crystal	symmetry	case	theory	calculated band gap [eV]	measured
MgTi11Si8	P4/m	+1.6% biaxial strain in the (001) plane	LDA	0.00	-
Cs2KLiCl4	P4mm	-	HSE06	5.17	-
ZnTlGe	P6₃mc	-	PBE	0.00	-
Na5Cl3Br2	Immm	-	HSE06@PBE	5.49	-
Hf₂MoCN₂	P3̄m1	-	LDA	0.00	-
CoIn₃	P6₃/mmc	-	r2SCAN	0.00	-
ordered Zr₀.₅Ti₀.₅O₂	P2/c	-	PBEsol	2.80	Zr0.5Ti0.5O2 (alloy, Pbcn): band gap = 3.65 eV (diffuse reflectance at room temperature)
Co2HfSi2	I4/mmm	+0.8% biaxial strain in the (001) plane	PBE	0.00	-
KNaH₂Te₂	Pm	-	GW (G0W0 from PBE)	3.75	-
SnGe₂SeTe₂	P3m1	+0.75% isotropic strain within the (0001) plane	PBEsol	0.31	-
BiSbS₃	-	sheet	HSE06@PBE	1.30	-
NaLaTi₂O₆	Fm3̄m	-	LAK	2.45	-